Crystal; Space group; Case; Functional; Result; observed
CaNa2Si4; R-3m, #166; -; r²SCAN+rVV10; mean atomic volume 24 Å^3/atom; -
GaLi6N4Sc; I2_13, #199; -; r2SCAN meta-GGA; "crystal density 3.02 g/cm^3; energy above the convex hull of competing phases 2 meV per atom; E_coh per atom 3.82 eV per atom"; -
sulvanite-type copper vanadium telluride; -; temperature: 300, carriers: electrons, doping: 19; r2SCAN meta-GGA; "second-best-axis μn at 300 K computed with AMSET 26 cm²/Vs; fraction of electron scattering due to polar phonons in the pure crystal at 300 K 87 %; electron POP scattering rate at 300 K (undoped crystal) 25.7 per ps; electron mobility at n = 10¹⁹ cm⁻³ and 300 K (AMSET) 15 cm²/Vs; electrical conductivity σ calculated with AMSET for 10¹⁹ cm⁻³ electron doping at 300 K 24 S/cm; (S²σ)_max along the best-performing axis (n-type, T = 300 K, AMSET) 42.9 μW/(cm K²)"; -
schafarzikite-type MgO4Sb2; -; temperature: 300; Boltzmann equation in r²SCAN; "Tr(κL)/3 at 300 K from DFT (r2SCAN) and the Boltzmann transport equation 4.56 W m-1 K-1; r2SCAN BTE phonon thermal conductivity κph in the direction of poorest heat conduction at 300 K 3.63 W m-1 K-1; highest-to-lowest directional ratio of lattice thermal conductivity κl at 300 K obtained by solving the BTE with r2SCAN force constants 1.77; mean relative phonon linewidth at 300 K (r2SCAN) 1.7 %; proportion of the phonon thermal conductivity due to interband tunnelling at 300 K in r2SCAN 7.00 %"; -
rock salt cobalt(II) oxide; -; transition: Néel; r²SCAN+U fit to orders, Monte Carlo; T_N from exchange constants fitted to spin-configuration energies 283 K; Néel temperature 291 K (cubic)
Ga2InN3; Imm2, #44; -; r²SCAN+rVV10; calculated bandgap 1.1 eV; -
Ti2PoO6; C2/c; -; r²SCANh; "clamped-ion dielectric permittivity ε(∞) 5.96; frequency of the softest optical mode at the Brillouin-zone center 32 cm^-1; ω_max(Γ) with LO–TO splitting 853 cm^-1"; -
scandium aluminate; Pbca, #61; -; r2SCAN meta-GGA; K0 160 GPa; ScAlO3 (Pnma): bulk modulus 218 GPa (isothermal equation of state from diffraction to 5.2 GPa)
B2Be2O5; Ima2, #46; temperature: 300; HSE06 hybrid DFT; "largest principal value of the lattice thermal conductivity tensor at 300 K (HSE06, phonon BTE) 30.48 W m-1 K-1; mean phonon thermal conductivity κph at 300 K for isotopically pure material (Boltzmann transport, HSE06) 20.30 W m-1 K-1; relative contribution of four-phonon processes to the scattering of heat-carrying modes at 300 K, from the Boltzmann transport equation with HSE06 13.7 %; phonon mean free path at which the normalized cumulative κL reaches 0.5 (BTE with HSE06, T = 300 K) 35.5 nm; κL along a at 300 K (HSE06, BTE) 10.09 W m-1 K-1; phononic thermal conductivity κph parallel to the crystallographic b axis at 300 K from the BTE at the HSE06 level 19.51 W m-1 K-1"; -
Ca4RuSi; P4/nmm, #129; -; r2SCAN meta-GGA; enthalpy of formation -0.3 eV per atom; -
B2NiTa(013) surface; Pnma, #62; no spin; GGA-PBEsol; work function 4.9 eV; -
silver metasilicate; Pca2_1, #29; -; HSE06 hybrid DFT; calculated Eg (direct) 2.08 eV; -